Calculated properties

Formula  Space group  Case  Functional  Atomic volume [A^3/atom]  experimental value
Nb4CdCaO12  C2/m  ε_[010] = -1%, uniaxial  HSE  13.0  -
KGaGeO4  I-4  -  GGA-PBEsol  16.4  -
Hf5Ga2Ge3  R-3m  -  MACE-MPA-0 (machine-learned potential)  20.4  -
AgFe2Ti3  P4/mmm  -  PET-OMat-S (machine-learned potential)  14.4  -
NbBiCa2O6  C2/m  -  OFR2  13.8  -
Sn3CGe2  P-4m2  -  GGA-PBEsol  23.8  -
Ga7P4As3  R3m  -  GFN1-xTB (tight binding)  23.1  -
Pd8Sn2Bi  C2/m  +0.8% uniaxial strain along [100]  PET-OMAD-S (machine-learned potential)  16.5  -
monoclinic BiBaO3  C2/m  -  PET-OMAD-S (machine-learned potential)  16.4  volume 16.42 Å³/atom (diffraction)
Sn4NiPd2  R-3m  -  r²SCAN+rVV10  20.0  -
RuCo6Ni  P4/mmm  -  SevenNet-0 (machine-learned potential)  11.1  -
HgMgS2  P3m1  -  AM05  24.2  -
AlTeF  P-1  -  PET-MAD-S 1.6+D3(BJ) (machine-learned potential)  22.6  -
Pb2Hg3CdSi2P8  C2  -  r²SCAN  24.1  -
VCo4Ga3  Cmcm  at 10 GPa  r²SCAN  11.1  -
Ta7YO19  P-6c2  ε_biax = +1% in the (0001) plane  PET-OMAD-S+D3(BJ) (machine-learned potential)  12.3  -